Computed values

We ran rVV10 on a 2D sheet of Sb2SnTe4 in R-3m, No. 166 (2 ML) and found that its ⟨dNN⟩ is 3.117 Å, its geometric thickness (center to center of the outermost atoms) is 25.30 Å and its avg. interlayer spacing is 14.04 Å. We ran HSE06@PBE on Ba2ZrPbO6 in P4/mmm and found that its computed electronic band gap is 1.60 eV. When the (010) surface of Nb2AsP in Pc (14.5 Å film) is calculated with PBE, the E_vac − E_CBM is 3.99 eV. Experimentally, BN (hexagonal (layered), P63/mmc) has a smallest direct gap of 6.42 eV (film, 300 K, photocurrent excitation spectroscopy). We ran PBE0@PBE on a 2D sheet of r-boron nitride (3 ML) and found that its computed minimum direct energy gap is 6.538 eV. We ran PBEsol on BiGe2SbTe5(010) surface in Cm, No. 8 (d_slab = 9.1 Å) and found that its ⟨dNN⟩ is 2.800 Å, its film thickness measured between the outermost atomic centers is 6.518 Å and its separation of the closest pair of atoms is 2.702 Å. We ran HSE06@PBE on the (010) surface of Ge5S2Te3 in Cm (8.0 Å film) and found that its computed electronic band gap is 1.19 eV. We ran PBE on the point defect Sb_Si in Mn2S4Si olivine (1 out of 4) (remark: not the ground state; doubtful: the moment doesn't fit the electron count, so bands are partly filled on this k-mesh) and found that its total spin moment per cell is 38.77 Bohr magnetons and its largest local magnetic moment (spin contribution) is 4.542 Bohr magnetons. Measurements on SiO2 (P43212) find a volume of 14.27 Å³/atom (296 K, diffraction). We ran Tersoff (force field) on α-cristobalite silica in P4_32_12, No. 96 and found that its volume per atom is 15.3 Å³/atom.